hybrid DFT (HSE06) gives RhCuTe4 [P2/m] (+1.6% [100] uniaxial strain) a calculated band gap E_g of 0.00 eV.

DFT (PBEsol) gives AgAcPb2Se4 [I4/mmm] a calculated band gap E_g of 0.46 eV.

hybrid DFT (HSE06) predicts that GaAlB3N5 [R3m] (under 20 GPa) has a calculated band gap E_g of 3.33 eV.

DFT (LDA) predicts that Ba6S5Te [C2/m] (+6.75% shear deformation between [001] and [010]) has a calculated band gap E_g of 1.64 eV.

hybrid DFT (HSE06) predicts that CaAuP [Amm2] has a calculated band gap E_g of 0.00 eV.

RS-DDH gives PH2F3 [Cmcm] (under 2 GPa) a calculated band gap E_g of 11.40 eV.

hybrid DFT (HSE06) gives LiFeF6 [P312] a calculated band gap E_g of 4.01 eV.

hybrid DFT (HSE06) predicts that TiMoSi2 [Pmm2] has a calculated band gap E_g of 0.00 eV.

hybrid DFT (HSE06) predicts that Hf2WGa3 [R-3m] (on the lattice of Hf2WAl3) has a calculated band gap E_g of 0.00 eV.

HSE12s+SOC predicts that ZrCu3S4 [P-43m] (constrained to the TiCu3S4 lattice) has a calculated band gap E_g of 0.00 eV.

hybrid DFT (HSE06) predicts that MgSc2SiO6 [R-3] has a calculated band gap E_g of 6.49 eV.

N12-SX predicts that zinc-blende gallium arsenide [F-43m] (under uniaxial strain of +3.6% in the [111] direction, other dimensions fixed) has a calculated band gap E_g of 0.97 eV. Experiment gives unstrained GaAs (zincblende, F-43m) a band gap of 1.42 eV (297 K, earlier measurement quoted from literature).

PBE0 gives GeH (germanium monohydride) [R-3m] a calculated band gap E_g of 2.44 eV.

hybrid DFT (HSE06) gives InAl5As3P3 [P3m1] a calculated band gap E_g of 1.28 eV.

TASK predicts that 4H-tin disulfide (-3.6% [11-20] uniaxial strain) has a calculated band gap E_g of 1.88 eV. In the lab, unstrained SnS2 (4-layer polytype, P63mc) shows a band gap of 2.22 eV (optical absorption).

hybrid DFT (HSE06) gives Al3BN2P2 [P-4m2] a calculated band gap E_g of 1.06 eV.

optPBE-vdW gives BiScSeTe2 [R-3m] a calculated band gap E_g of 0.83 eV.

hybrid DFT (HSE06) gives Al3As2N [Cmc2_1] a calculated band gap E_g of 2.29 eV.

DFT (r2SCAN) predicts that ZnSbO2I [P2_1/m] (remark: doubtful: it relaxed to a cell whose proportions differ from the given one's by over 8%) has a calculated band gap E_g of 2.16 eV.

hybrid DFT (HSE06) predicts that Mg3Cd3Zn4Sn2 [I4/mmm] has a calculated band gap E_g of 0.00 eV.

PBEsol+DMFT predicts that AgMnO2 [P2/c] has a calculated band gap E_g of 0.00 eV. When AgMnO2 (C2/m) is measured, the band gap is 1.43 eV (powder, indirect optical transition).

hybrid DFT (HSE06) gives Ti4C3O [Cmmm] a calculated band gap E_g of 0.00 eV.

B3PW91 predicts that PbBi2HfO6 [R3] has a calculated band gap E_g of 3.76 eV.

hybrid DFT (HSE06) gives NaAuICl [R3m] a calculated band gap E_g of 3.65 eV.

MS-PBEl predicts that MgCrH6 [R-3] has a calculated band gap E_g of 0.00 eV.

hybrid DFT (HSE06) gives Ce2Co2Si5Ge [Amm2] a calculated band gap E_g of 0.00 eV.

DD-RSH-CAM predicts that CdSiN2 [I-42d] has a calculated band gap E_g of 3.38 eV.

hybrid DFT (HSE06) predicts that Zr2MoIn [P4/mmm] has a calculated band gap E_g of 0.00 eV.

HISS predicts that SnAs [C2/m] has a calculated band gap E_g of 0.73 eV.

hybrid DFT (HSE06) predicts that GaAl2PAs2 [P3m1] (at 1 GPa) has a calculated band gap E_g of 1.93 eV.

DFT (LDA) predicts that Ag2ScGe [P4/mmm] has a calculated band gap E_g of 0.00 eV.

mTASK gives SnGeSTe [R3m] a calculated band gap E_g of 0.54 eV.